NaLiSrSiO4 (I-4), -3% biaxial strain in the (001) plane, other dimensions held | GGA-PBEsol | softest optical mode frequency at q = 0 (negative if unstable): 169.3 cm^-1 | mean electronic dielectric constant ε∞: 3.052 | static refractive index n(0) averaged over directions: 1.747 | extraordinary minus ordinary refractive index: 0.024
cubic TaPtCuAl intermetallic (F-43m) | r²SCAN | volume: 15.0 Å^3/atom
orthorhombic CaYIr2Ga intermetallic (Imm2), sheared by +3% between the [001] and [100] axes | HSE | N(E) within ~0.2 eV of EF: 0.425 states/eV per atom | strain energy: 2.634 meV/atom | shear stress τ: 1.392 GPa
cubic calcium tin oxide (Ca6SnO8) (Fm-3m) | LDA+U | calculated direct band gap: 3.194 eV
tetragonal hafnium germanide (Hf2Ge) (I4/mcm), +4.5% strain applied along the [100] axis | HISS+SOC | calculated electronic band gap: 0.00 eV; vs experimental value: unstrained Hf2Ge (I4/mcm): band gap 0 eV (metallic, no gap)
rhombohedral Ga3BP4 (R3m) | EV93 | reciprocal of the direction-averaged inverse hole effective mass: 0.260 mₑ
rhombohedral Ba2La4SO7 (R3m), (0001)-plane biaxial strain: +1.5% | GGA-PBEsol | softest optical mode frequency at q = 0 (negative if unstable): 51.23 cm^-1
monoclinic In3TeS2 (C2/m) | HSE06+D3(BJ) | electron band mass: 0.15 mₑ
orthorhombic ordered Ge0.5Si2.5C (Pmm2), +1.2% strain applied along the [100] axis | HISS (remark: doubtful) | calculated electronic band gap: 0.55 eV
monoclinic IrRhPt10 intermetallic (C2/m), (001) plane strained biaxially by +4.5%, remaining dimensions unchanged | PET-MAD-S 1.6 (machine-learned potential) | strain energy: 82.32 meV/atom | mean in-plane normal stress in the tension-positive convention: 17.64 GPa
rhombohedral yttrium gallium aluminum nitride (Y2Ga2AlN5) (R-3m), same cell size and shape as Y2Sc2AlN5 | r²SCAN | calculated electronic band gap: 1.42 eV
trigonal Hf2NbSe2Te4 (P3m1), +0.5% strain applied along the [11-20] axis | r2SCAN+D3(BJ) | softest optical mode frequency at q = 0 (negative if unstable): 18.16 cm^-1
orthorhombic In2Al3As3P2 (Imm2), at a pressure of 8 GPa | GGA-PBEsol | softest optical mode frequency at q = 0 (negative if unstable): 39.06 cm^-1
MgCdO2 (I-42d) | DFT-LDA (remark: without LO-TO splitting) | maximum zone-center phonon frequency (no LO-TO splitting): 562 cm^-1
hexagonal tantalum disilicide | SevenNet-0 (machine-learned potential) | volume: 14.7 Å^3/atom; vs experimental value: volume 14.47 Å³/atom (diffraction)
monoclinic scandium niobate (C2/m) | HSE (remark: without LO-TO splitting) | maximum zone-center phonon frequency (no LO-TO splitting): 886 cm^-1
monoclinic YHOSe (P21/m), (001)-plane biaxial strain: -4.5% | r²SCAN | strain energy: 30.82 meV/atom | mean in-plane normal stress in the tension-positive convention: -6.689 GPa
B2 CoFe (Pm-3m), (110)-plane biaxial strain: +2.4% | MACE-MPA-0 (machine-learned potential) (remark: without LO-TO splitting) | maximum zone-center phonon frequency (no LO-TO splitting): 228 cm^-1
cubic SrF2 (Fm-3m) | r²SCAN | bulk modulus B0: 75 GPa; vs experimental value: bulk modulus 71.37 GPa (fluorite, 298 K, adiabatic, ultrasonic pulse)
tetragonal B3N2P (I-4m2), at a pressure of 20 GPa | GGA-PBEsol | volume: 7.1 Å^3/atom
rhombohedral BaB2GeO6 (R-3), +0.75% strain applied along the [0001] axis | GGA-PBEsol (remark: without LO-TO splitting) | maximum zone-center phonon frequency (no LO-TO splitting): 1222 cm^-1
tetragonal Na2KPS4 (I-42m), same cell size and shape as Na2TlPS4 | GGA-PBEsol | calculated direct band gap: 2.441 eV
tetragonal HfRu2In intermetallic (P4/mmm) | PET-OMat-S (machine-learned potential) | bulk modulus B0: 181 GPa
Bi2SiO5 (Cmc21), -1.5% biaxial strain in the (100) plane, other dimensions held | r²SCAN | calculated electronic band gap: 3.45 eV
monoclinic gadolinium orthogallate (C2/m) | GGA-PBEsol | heat of formation: -2.60 eV per atom
cubic strontium bismuth tantalum oxide (Sr2BiTaO6) (Fm-3m) | HSE | heat of formation: -2.46 eV per atom
ZnGeP2 (P-4m2), +2% biaxial strain in the (001) plane | r²SCAN | strain energy: 6.791 meV/atom | mean in-plane normal stress in the tension-positive convention: 2.715 GPa
trigonal barium iron lead oxide (Ba3Fe2PbO9) (P-3m1) | r2SCAN-L (remark: not the ground state) | magnetization M: 0.50 Bohr magnetons per atom
NbPtSi (P4/nmm) | r²SCAN | electron-phonon resistivity at 300 K: 35.4 uOhm cm
trigonal gallium aluminum nitride (Ga2AlN3) (P3m1), at a pressure of 10 GPa | GGA-PBEsol (remark: without LO-TO splitting) | maximum zone-center phonon frequency (no LO-TO splitting): 791 cm^-1
tetragonal Au4Sn3 intermetallic (I4/mmm) | PET-OMat-S (machine-learned potential) | heat of formation: -0.09 eV per atom
cubic sodium gold tin telluride (NaAu3SnTe4) (P-43m) | r²SCAN | calculated electronic band gap: 0.00 eV